Calculated properties

Crystal  Symmetry  Case  experimental value  Functional  Calculated fundamental band gap from G₀W₀ [eV]
PbY2F8  C2/m  -  -  G0W0 from r2SCAN  9.17
Rb2BaHfO4  P2/c  -  -  G0W0 from r2SCAN  5.14
Sr4Hf3Si(BO3)8  P-1  -  -  G0W0 from r2SCAN  8.34
NaAlTeS  C2/c  against: water  -  G0W0 from r2SCAN  3.86
Li2BiTaO6  Pc  -  -  G0W0 from r2SCAN  2.63
Si7C7F  P-3m1  -  -  G0W0 from r2SCAN  2.73
Y2SiO5  P2_1/c  -  Y2SiO5 (C2/c): optical gap 6.69 eV (8 K)  G0W0 from r2SCAN  7.54
PbBi2Sc2SnO12  Cmm2  -  -  G0W0 from r2SCAN  2.17
Na2Ba4O5  P-3m1  -  -  G0W0 from r2SCAN  4.24
Na2Th8(CN2)5N8  I4/mmm  -  -  G0W0 from r2SCAN  2.30